Calculated properties

Task: estimate the PBEsol result for In$_{3}$Ti$_{5}$ in Cmmm.
Answer: a-axis length 8.349 angstrom, length of lattice vector b 8.404 angstrom, unit-cell edge length c 4.108 angstrom, mass density 6.726 g/cc and nearest-neighbor distance averaged over all atoms 2.883 angstrom

Q: What does PBEsol give for InPt$_{2}$U in I4/mmm?
A: The a-axis length is 4.760 angstrom, the unit-cell edge length c is 6.753 angstrom, the mass density is 16.13 g/cc, the nearest-neighbor distance averaged over all atoms is 2.918 angstrom, the smallest first-neighbour distance of uranium is 2.918 angstrom and the longest U bond length in the first coordination shell is 2.918 angstrom.

Q: What does HSE06 give for WCa$_{3}$O$_{6}$ in P2$_{1}$/c (under biaxial strain of +1% in the (100) plane)?
A: The a-axis length is 5.527 angstrom, the length of lattice vector b is 5.877 angstrom, the unit-cell edge length c is 9.831 angstrom, the mass density is 5.071 g/cc, the nearest-neighbor distance averaged over all atoms is 2.043 angstrom and the smallest first-neighbour distance of tungsten is 1.912 angstrom.
When WCa3O6 (P21/c) is measured, a = 5.54, b = 5.79 Å (powder XRD, on the paper's own axes).

Q: What does r2SCAN give for Co$_{3}$RuNb$_{2}$ in R$\bar{3}$m (under biaxial strain of +3% in the (0001) plane)?
A: The a-axis length is 4.911 angstrom, the unit-cell edge length c is 11.74 angstrom, the mass density is 9.418 g/cc, the nearest-neighbor distance averaged over all atoms is 2.555 angstrom, the smallest first-neighbour distance of niobium is 2.833 angstrom and the longest Nb bond length in the first coordination shell is 3.004 angstrom.

Q: What does PBEsol give for Ti3Co5Al2 in P4/mmm (-1.2% biaxial strain in the (001) plane)?
A: The a-axis length is 2.873 angstrom, the unit-cell edge length c is 14.56 angstrom, the mass density is 6.802 g/cc, the nearest-neighbor distance averaged over all atoms is 2.491 angstrom, the smallest first-neighbour distance of titanium is 2.472 angstrom and the longest Ti bond length in the first coordination shell is 3.059 angstrom.

Task: estimate the r2SCAN+D3(BJ) result for SiSSe in Ima2.
Answer: a-axis length 5.662 angstrom, length of lattice vector b 9.834 angstrom, unit-cell edge length c 5.697 angstrom, mass density 2.913 g/cc and nearest-neighbor distance averaged over all atoms 2.183 angstrom
As measured, SiSSe (phase not stated) has a density of 2.67 g/cm³ (orthorhombic, shock-synthesised, X-ray density).

Task: estimate the HSE06 result for CdMg$_{2}$S$_{2}$Te in Cmc2$_{1}$ (under biaxial strain of +4.5% in the (001) plane).
Answer: a-axis length 13.36 angstrom, length of lattice vector b 7.613 angstrom, unit-cell edge length c 6.554 angstrom, mass density 3.515 g/cc, nearest-neighbor distance averaged over all atoms 2.562 angstrom and smallest first-neighbour distance of tellurium 2.847 angstrom

Q: What does HSE06 give for TiAg$_{2}$K$_{2}$Se$_{4}$ in C222?
A: The a-axis length is 6.181 angstrom, the length of lattice vector b is 13.55 angstrom, the unit-cell edge length c is 6.151 angstrom, the mass density is 4.240 g/cc and the nearest-neighbor distance averaged over all atoms is 2.700 angstrom.

Task: estimate the r2SCAN result for RuSr$_{2}$S$_{4}$ in I4/mmm (at 1 gigapascals).
Answer: a-axis length 4.526 angstrom, unit-cell edge length c 15.38 angstrom, mass density 4.266 g/cc, nearest-neighbor distance averaged over all atoms 2.525 angstrom, smallest first-neighbour distance of ruthenium 2.263 angstrom and longest Ru bond length in the first coordination shell 2.527 angstrom

Q: What does HSE06 give for HgZnCd$_{4}$Te$_{6}$ in P1?
A: The a-axis length is 7.949 angstrom, the length of lattice vector b is 7.946 angstrom, the unit-cell edge length c is 7.953 angstrom, the mass density is 5.995 g/cc and the nearest-neighbor distance averaged over all atoms is 2.766 angstrom.

Task: estimate the r2SCAN result for GaB$_{2}$P$_{2}$Sb in P3m1.
Answer: a-axis length 3.599 angstrom, unit-cell edge length c 8.906 angstrom, mass density 4.572 g/cc and nearest-neighbor distance averaged over all atoms 2.122 angstrom

Task: estimate the r2SCAN result for CrB-type NbB in Cmcm (+0.75% biaxial strain in the (001) plane).
Answer: a-axis length 3.321 angstrom, length of lattice vector b 8.808 angstrom, unit-cell edge length c 3.154 angstrom, mass density 7.467 g/cc, nearest-neighbor distance averaged over all atoms 2.146 angstrom and smallest first-neighbour distance of boron 1.876 angstrom
Experimentally, NbB (Cmcm) has a = 3.297, b = 8.722, c = 3.165 Å (on the paper's own axes). Experimentally, unstrained NbB (δ, orthorhombic, Cmcm) has a density of 7.57 g/cm³ (theoretical density).

Task: estimate the r2SCAN result for Ba2Mg4CoPt in Amm2 (Amm2 order with 67% unlike pairs).
Answer: a-axis length 8.388 angstrom, length of lattice vector b 4.400 angstrom, unit-cell edge length c 11.84 angstrom, mass density 4.757 g/cc and nearest-neighbor distance averaged over all atoms 2.893 angstrom

Q: What does r2SCAN+D3(BJ) give for C3H6N10O3 in P1 (at 2 GPa)?
A: The a-axis length is 3.870 angstrom, the length of lattice vector b is 6.807 angstrom, the unit-cell edge length c is 7.404 angstrom, the mass density is 2.043 g/cc and the nearest-neighbor distance averaged over all atoms is 1.188 angstrom.
When C3H6N10O3 (P1) is measured, a = 3.994, b = 6.999, c = 7.979 Å (single crystal, 296 K, single-crystal XRD, on the paper's own axes).

Q: What does HSE06 give for CuBC$_{4}$N$_{4}$ in P$\bar{4}$3m?
A: The a-axis length is 5.442 angstrom, the mass density is 1.839 g/cc and the nearest-neighbor distance averaged over all atoms is 1.277 angstrom.
As measured, it has a = 5.431 Å (X-ray diffraction) and a density of 1.849 g/cm³ (from X-ray cell).

Task: estimate the r2SCAN result for Zr2Sn in I4/mcm.
Answer: a-axis length 6.941 angstrom, unit-cell edge length c 5.710 angstrom, mass density 7.272 g/cc, nearest-neighbor distance averaged over all atoms 2.910 angstrom and shortest interatomic distance involving Sn 2.855 angstrom